Calculated properties

Al3Co4Si4 (I-43m) was studied in r²SCAN, where its DOS within ~0.4 eV of EF equals 0.333 states/eV per atom.
Al2 Ga3 N5 (I-4m2, tetragonal) (at 2 GPa) was studied in r²SCAN, where its atomic volume equals 10.9 Å³/atom.
Al1 As5 B4 (R3m, rhombohedral) was studied in PET-MAD-S 1.6 (machine-learned potential), where its arithmetic mean of the Voigt and Reuss shear moduli equals 87.70 GPa, its polycrystalline Young's modulus (Hill) equals 207.4 GPa, its C11 equals 223.8 GPa, its C12 equals 38.25 GPa, its C13 equals 45.21 GPa and its C33 equals 281.8 GPa.
Within HISS, As2 Ga4 P1 Sb1 (P-4m2, tetragonal) is found to have a calculated minimum direct energy gap of 1.572 eV and a harmonic mean of the directional hole effective masses of 0.170 m₀.
Within r²SCAN, alpha-FeSi2 (-1% uniaxial strain along [001]) is found to have a minimum optical phonon frequency ω_min at the Γ point (imaginary modes negative) of 241.3 1/cm.
Nb1 V1 W2 (Fm-3m, cubic) was studied in r²SCAN, where its EPC constant λ equals 0.433 and its electron mean free path at room temperature equals 10.22 nm.
Mg5 Ni1 O6 (C2/m, monoclinic) was studied in PET-OMat-S (machine-learned potential), where its minimum optical phonon frequency ω_min at the Γ point (imaginary modes negative) equals 213.8 1/cm.
Within r2SCAN+SOC, B1 Pt2 Zn1 (Imma, orthorhombic) (remark: doubtful: it includes the strain energy of another functional's geometry) is found to have a formation energy per atom of -0.15 eV/atom.
Br2 F1 La1 (P63/mmc, hexagonal) (+1.5% uniaxial strain along [11-20]) was studied in HSE06+D3 (remark: doubtful: the cell may not be fully relaxed), where its c-axis lattice parameter equals 14.32 Å, its mass per unit volume equals 4.770 g/cm³ and its mean ε_trans equals -0.343 %.
Sn5C4Ge (I-4) was studied in optB88-vdW (remark: doubtful: it includes the strain energy of another functional's geometry), where its formation energy per atom equals 0.71 eV/atom.
As1 Au2 Cs3 K1 P1 (Pm, monoclinic) was studied in PET-MAD-S 1.6 (machine-learned potential), where its atomic volume equals 34.5 Å³/atom.
Within DFT-LDA, Cd1 Se4 Sn3 (P4/mmm, tetragonal) is found to have a formation energy per atom of -0.39 eV/atom.
Within HSE, Bi1 Eu2 Sb2 (Immm, orthorhombic) (remark: without LO-TO splitting) is found to have a highest-frequency Γ mode without LO–TO splitting of 135 1/cm.
Ga1 N5 Y4 (C2/m, monoclinic) was studied in HISS, where its conduction-band effective mass equals 0.32 m₀.
Ge1 N2 Zn1 (R3m, rhombohedral) was studied in vdW-DF-cx, where its atomic volume equals 11.6 Å³/atom. As measured, Ge1 N2 Zn1 (Pna21) has a volume of 11.40 Å³/atom (diffraction).
Ba1 N8 O1 Si6 (Imm2, orthorhombic) (-3.6% biaxial strain in the (001) plane, other dimensions held) was studied in HSE06+BSE, where its binding energy of the lowest Q = 0 exciton equals 0.668 eV and its index of refraction at 589 nm (excitons included) equals 2.099.
Mg1 S1 Se4 Zn4 (I-4m2, tetragonal) (+2% uniaxial strain along [001]) was studied in HSE, where its calculated minimum direct energy gap equals 2.623 eV, its strain energy per atom equals 1.412 meV per atom and its uniaxial tensile stress (negative in compression) equals 1.004 GPa.
Ge1 Pb2 S1 Se2 (Imm2, orthorhombic) was studied in DFT-LDA (remark: doubtful: the gap is so narrow that the bands may be inverted), where its conduction-band effective mass equals 0.12 m₀.
Ga3 Y1 (Pm-3m, cubic) was studied in PET-OMAD-S (machine-learned potential), where its atomic volume equals 18.6 Å³/atom.
Within vdW-DF-cx, F6 Ra1 Rb1 (Pm-3, cubic) is found to have a DOS within ~0.2 eV of EF of 1.395 states/eV per atom.
Within SCAN+rVV10, rutile TiO2 (P42/mnm) is found to have a calculated E_gap of 2.22 eV. In experiments on it, the band gap is 3.0 eV (rutile, direct).
Within MACE-MPA-0 (machine-learned potential), MnNiCu (I4mm) (remark: doubtful: the cell is unstable against strain in DFT) is found to have a bulk elastic modulus of 151 GPa.
Within GGA-PBEsol, Al1 Sb1 (P42/mnm, tetragonal) is found to have a minimum optical phonon frequency ω_min at the Γ point (imaginary modes negative) of 11.86 1/cm.
Within EAM (force field), Ni5 Ta1 (P-62m, hexagonal) (-4.5% uniaxial strain along [0001], other dimensions held) is found to have a minimum optical phonon frequency ω_min at the Γ point (imaginary modes negative) of 150.7 1/cm.